CuO2 (space group Fd-3m), +2% (001) biaxial strain by PBE => atomic volume 12.0 Å^3/atom [experiment: unstrained CuO2 (Fmmm): volume 18.93 Å³/atom (diffraction)]
ReSSe, sheet by PBEsol => average nearest-neighbor distance ⟨dNN⟩ 2.438 Å, vertical distance between the top and bottom atoms 3.464 Å, lattice constant a 3.056 Å, ⟨dNN⟩ (Re site, 6-fold coordination) 2.475 Å
Zn8S5Se3 (space group P3m1), +2% equibiaxial strain in (0001), other strain components zero by r2SCAN => average nearest-neighbor distance ⟨dNN⟩ 2.381 Å, smallest first-neighbour distance of zinc 2.346 Å, maximum distance from Zn to its first-shell neighbors 2.477 Å
trigonal Te, +0.5% (10-10) biaxial strain by SevenNet-0+D3(BJ) (machine-learned potential) (remark: doubtful) => minimum optical phonon frequency ω_min at the Γ point (imaginary modes negative) 40.52 cm⁻¹
Fe2PI (space group P-6m2) by PBE => atomic volume 17.5 Å^3/atom
beta-cristobalite SiO2 (space group Fd-3m), [111] axis strained by +2.4%, remaining dimensions unchanged by LDA => calculated E_gap 6.22 eV [experiment: unstrained SiO2 (quartz, P3121): band gap 9.3 eV (single crystal, 298 K, indirect)]
MoReSe4 (space group P-6m2) by rev-vdW-DF2 => density of electronic states g(E) within roughly 0.2 eV on either side of the Fermi level 0.634 states/eV per atom
GaTaS2Se2 (space group Pm) by r2SCAN+D3(BJ) => average electron effective mass 0.29 m_0